Within PET-OMat-S (machine-learned potential), wolframite InTaO4 (P2/c, No. 13) (-3% [100] uniaxial strain) is found to have a volume of 12.4 Å³/atom. Experiment gives unstrained InTaO4 (P2/c) a volume of 11.98 Å³/atom (diffraction). ordered Mg0.5Cd0.5Te (Amm2, No. 38) was studied in PBEsol, where its mean electron mass equals 0.15 m_e. Fe6CoNi3 (P4mm, No. 99) was studied in PBEsol+DMFT, where its largest lasting moment of a d shell in the paramagnet equals 2.007 μB and its largest instantaneous moment of a d shell equals 2.462 μB. Pt2Pd2Fe5 (C2/m, No. 12) was studied in PBEsol, where its density of states within about 0.2 eV of the Fermi level equals 0.894 states/eV per atom, its spin polarisation near the Fermi level equals -51.41 % and its largest spin moment on one atom equals 2.775 μB. TiAuGa (P-6m2) was studied in PET-MAD-S 1.6 (machine-learned potential) (remark: doubtful: it relaxed to a cell whose proportions differ from the given one's by over 8%), where its volume equals 16.8 Å³/atom. NbCu2 (P6/mmm, No. 191) was studied in MACE-MPA-0 (machine-learned potential), where its shear modulus (Hill average) equals 59.83 GPa, its Young's modulus (Hill average) equals 161.7 GPa, its elastic constant C11 equals 294.4 GPa, its elastic constant C12 equals 119.5 GPa, its elastic constant C13 equals 128.1 GPa and its elastic constant C33 equals 289.3 GPa. Rb3ReO4 (Imm2, No. 44) was studied in TASK (remark: doubtful), where its mean electron mass equals 3.51 m_e. SrHgSn2 (Cmcm, No. 63) was studied in MS-PBEl, where its density of states within about 0.2 eV of the Fermi level equals 0.324 states/eV per atom. Within r²SCAN+D3(BJ), β-BiI is found to have a volume of 40.9 Å³/atom. Measurements on BiI (C2/m) find a volume of 39.78 Å³/atom (diffraction). Cd6ZnS2Se5 (R3m, No. 160) (-2.4% (0001) biaxial strain) was studied in r2SCAN, where its hole mass (harmonic mean over directions) equals 0.313 m_e, its energy relative to the unstrained cell equals 9.668 meV/atom and its mean in-plane stress, positive in tension equals -2.271 GPa. Within SevenNet-0 (machine-learned potential), Pb6S2SeTe3 (C2/m, No. 12) is found to have an energy of formation of -0.49 eV/atom. Within RPA@r²SCAN, fluorite-type SiO2 is found to have an energy of formation of -1.76 eV/atom. Experiment gives SiO2 (α-quartz, P3121) a formation enthalpy of -911 kJ/mol, or -3.15 eV/atom (298 K).